DFT results

Q: What does DFT (PBEsol) give for a (100)-oriented Co2NiSi6 surface in No. 139 (3.8 Å film)?
A: The work function is 4.81 eV.

Task: estimate the DFT (PBE) result for a Va_Br^{×} center in a sheet of CuBr2 (36-atom cell) (remark: doubtful: the cells may be in different spin or electronic states, so their differences needn't come from the stated change).
Answer: work function 5.96 eV

Task: estimate the WC result for the (11-20) surface of Fe2SeTe in P-6m2 (6.0 Å film).
Answer: work function 5.04 eV

Task: estimate the r2SCAN meta-GGA result for a (010)-oriented slab of TiMo (about 12 Å thick ({110} on the underlying cubic axes), with Ta for the outermost Ti).
Answer: work function 4.84 eV

Q: What does DFT-LDA give for the (110) surface of Co2GaAl in P4/mmm (4.0 Å film)?
A: The work function is 4.87 eV.

Q: What does r2SCAN meta-GGA give for an Al_Sn center (site 1 of 2) in a sheet of CdSn3O4 (8.33% Al) (remark: doubtful)?
A: The work function is 3.78 eV.

Q: What does optB86b-vdW give for the (110) surface of fluorite-type PtAl2 in Fm-3m (10.4 Å film)?
A: The work function is 4.68 eV.

Q: What does DFT (PBE) give for a (001)-oriented ZrTi4N5 surface in No. 71 (7.6 Å film)?
A: The work function is 3.01 eV.

Task: estimate the PW91 result for the (100) surface of C54 TiGe2 in Fddd (7.6 Å film).
Answer: work function 4.19 eV

Task: estimate the DFT (PBEsol) result for the (110) surface of Cu in Fm-3m (6.2 Å film).
Answer: work function 4.45 eV
Experiment gives it a work function of 4.48 eV (single crystal, (110) face, photoelectric yield).

Q: What does RPBE give for a (0001)-oriented slab of Ir2Ni (about 13 Å thick ({111} on the underlying cubic axes), with Rh for the outermost Ir)?
A: The work function is 4.99 eV.

Q: What does RPBE+D3 give for the (111) surface of Al3Ag in Pm-3m (14.1 Å film)?
A: The work function is 3.98 eV.

Q: What does vdW-DF-cx give for a (001)-oriented Fe surface in No. 225 (3.4 Å film)?
A: The work function is 4.63 eV.
In the lab, Fe (Im-3m) shows a work function of 4.4 eV ((001) face, approximate value).

Task: estimate the r2SCAN meta-GGA result for a (010)-oriented Hf2TiCN2 surface in No. 44 (11.3 Å film).
Answer: work function 2.59 eV

Q: What does DFT (PBE) give for the (110) surface of Ti2CN in P4/mmm (6.4 Å film)?
A: The work function is 3.49 eV.

Task: estimate the optB86b-vdW result for a (110)-oriented Ti2TaAl3 surface in No. 47 (4.6 Å film).
Answer: work function 4.66 eV

Task: estimate the DFT (PBE) result for a freestanding sheet of Ge3Bi3Sb2AsSe12 (remark: doubtful).
Answer: work function 4.86 eV

Task: estimate the DFT (PBEsol) result for the (001) surface of PdSi in P213 (4.9 Å film).
Answer: work function 4.73 eV

Task: estimate the AM05 result for the (001) face of naquite (FeSi) (20.0 Å film) (remark: doubtful).
Answer: work function 4.44 eV

Q: What does DFT (PBE) give for a (001)-oriented PtGe2 surface in No. 58 (7.3 Å film)?
A: The work function is 4.55 eV.

Q: What does MS2 give for the (110) surface of TaNbWC3 in I4mm (8.8 Å film)?
A: The work function is 3.74 eV.

Task: estimate the r2SCAN meta-GGA result for a (001)-oriented RhTe2 surface in No. 205 (12.9 Å film).
Answer: work function 4.58 eV

Q: What does DFT (PBE) give for the (0001) surface of alpha-Zr in P63/mmc (7.8 Å film)?
A: The work function is 4.21 eV.
When Zr (P63/mmc) is measured, the work function is 4.05 eV (photoelectric measurement).

Q: What does DFT (PBEsol) give for the (100) surface of NiCu in C2/m (9.9 Å film)?
A: The work function is 4.56 eV.

Task: estimate the DFT (PBE) result for the (001) face of lautite (CuAsS) (8.1 Å film).
Answer: work function 4.86 eV

Q: What does r2SCAN meta-GGA give for a Va_F^{×} center in a sheet of SrBiTe2F (20-atom cell) (remark: doubtful)?
A: The work function is 3.92 eV.

Task: estimate the revPBE result for the (001) surface of Nb in Im-3m (16.5 Å film).
Answer: work function 3.39 eV
In the lab, it shows a work function of 4.02 eV (bcc, single crystal, (001) face).

Q: What does r2SCAN meta-GGA give for the (110) surface of CaB6 in Pm-3m (5.8 Å film) (remark: doubtful)?
A: The work function is 5.14 eV.
In the lab, CaB6 (Pm-3m) shows a work function of 2.9 eV (thermionic emission).

Q: What does DFT (PBE) give for a (110)-oriented slab of NiW (about 9 Å thick)?
A: The work function is 4.39 eV.

Q: What does DFT (PBEsol) give for the (10-10) surface of NiAs-type MnSb in P63/mmc (10.6 Å film)?
A: The work function is 4.60 eV.

Q: What does PBE+D3(BJ) give for a freestanding sheet of 4H(b)-TaSe2 (3 layers)?
A: The work function is 4.70 eV.

Task: estimate the DFT (PBE) result for a (110)-oriented slab of InAs (about 13 Å thick, with N for the outermost As).
Answer: work function 4.56 eV